Si3Ge2Sn (P3m1), (11-20) surface, 4.0 Å film, hydrogen-capped by DFT (LDA) -> theoretical lowest direct bandgap 1.990 eV
rocksalt strontium monotelluride (110) surface (Fm-3m), 11.9 Å slab by PBE0@PBE -> theoretical lowest direct bandgap 2.921 eV; vs lab value: bulk SrTe (Fm-3m): smallest direct gap = 3.6 eV (optical spectroscopy)
AlTaO4 (C2/m), (001) surface, 12.4 Å film by PBE0@PBE -> theoretical lowest direct bandgap 6.577 eV
TlBiTe2 (R-3m), (10-10) surface, 5.3 Å film by HSE03 -> theoretical lowest direct bandgap 0.298 eV
SiO2, (001) film, about 9 Å thick by DFT-PBE -> theoretical lowest direct bandgap 3.602 eV
cubic NaH (sodium hydride) (Fm-3m) by HSE06@PBE -> theoretical lowest direct bandgap 5.815 eV
hexagonal HfC (hafnium monocarbide) (P6_3/mmc), (0001) face, 11.6 Å slab by DFT-PBE -> theoretical lowest direct bandgap 0.392 eV
Cd4HgSSe4 (R3m), (11-20) surface, 4.3 Å film by DFT-PBEsol -> theoretical lowest direct bandgap 1.732 eV
orthorhombic ordered Na2Zn0.5Cd0.5S2 (001) surface (I222), 5.4 Å slab by DFT (LDA) -> theoretical lowest direct bandgap 2.043 eV
Al6C3SeS2 (P31m), (10-10) surface, 10.4 Å film by DFT-PBEsol -> theoretical lowest direct bandgap 1.539 eV
tetragonal GeSe2 (germanium(IV) selenide) (I-42d), (110) face, 8.5 Å slab by hybrid DFT (HSE06) -> theoretical lowest direct bandgap 2.441 eV; vs lab value: bulk GeSe2 (P21/c): band gap = 2.5 eV (crystalline)
In2AlAs2Sb (Imm2), (100) surface, 8.7 Å film by HSE06+D3(BJ) -> theoretical lowest direct bandgap 1.625 eV
monoclinic NaSb (001) surface (P2_1/c), 11.2 Å slab by HSE06@PBE -> theoretical lowest direct bandgap 1.365 eV; vs lab value: bulk NaSb (P21/c): band gap = 0.82 eV
SnSiO4 (Cmmm), (010) surface, 9.8 Å film by HSE06@PBE -> theoretical lowest direct bandgap 2.970 eV
SiGe (Amm2) by DFT (r2SCAN) -> theoretical lowest direct bandgap 0.840 eV
trigonal ordered Ga0.5Al0.5Sb (P3m1) by DFT-PBE -> theoretical lowest direct bandgap 0.211 eV